Within DD-r2SCANH, Sr2Ca4TeSe5 [C2] is found to have a calculated minimum direct band gap of 4.047 eV.
BeHgCdS3 [Imm2] was studied in hybrid DFT (HSE06), where its calculated minimum direct band gap equals 1.936 eV and its directionally averaged hole effective mass (harmonic mean) equals 0.393 m_e.
potassium barium bismuth antimonide (K<sub>2</sub>Ba<sub>2</sub>BiSb) [#115] was studied in PBE0, where its calculated minimum direct band gap equals 2.071 eV.
Measurements on Sc0.2Al0.8N (wurtzite, P63mc) find a band gap of 5.4 eV (film, optical absorption). ordered Sc<sub>0.2</sub>Al<sub>0.8</sub>N [#119] was studied in DD-PBE0, where its calculated minimum direct band gap equals 4.265 eV.
yttrium scandium indium nitride (Y<sub>3</sub>Sc<sub>2</sub>InN<sub>6</sub>) [#12] was studied in DFT-PBEsol, where its calculated minimum direct band gap equals 0.643 eV.
Experiment gives MgTe (F-43m) a band gap of 3.5 eV (quoted in the Experimental column of Table 1). Within mBEEF, MgTe [P3m1] is found to have a calculated minimum direct band gap of 3.471 eV.
As measured, La2O3 (C-form, Ia-3) has an optical gap of 5.6 eV (film, onset of strong absorption, UV absorption edge). lanthana [#148] was studied in HISS, where its calculated minimum direct band gap equals 5.866 eV.
Within hybrid DFT (HSE06), LiLaSrSSe<sub>2</sub> [#63] is found to have a calculated minimum direct band gap of 2.751 eV.
In experiments on unstrained BAs (F-43m), the smallest direct gap is 4.12 eV (298 K, ellipsometry). Within hybrid DFT (HSE06), cubic boron arsenide (uniaxial strain ε = -1% along [001]) is found to have a calculated minimum direct band gap of 3.999 eV.
Within GLLB-SC, ordered Ga<sub>0.5</sub>Al<sub>0.5</sub>N [#166] is found to have a calculated minimum direct band gap of 4.806 eV.
In2SSe2 [I41md] was studied in rev-vdW-DF2, where its calculated minimum direct band gap equals 1.296 eV.
When unstrained Cu2ZnGeS4 (stannite, I-42m) is measured, the band gap is 2.25 eV (300 K, direct). Within hybrid DFT (HSE06), stannite CZGS [#121] (uniaxial strain ε = +1.6% along [001]) is found to have a calculated minimum direct band gap of 1.704 eV, a strain energy E<sub>s</sub> of 0.922 meV per atom and a σ (uniaxial, tension positive) of 0.993 GPa.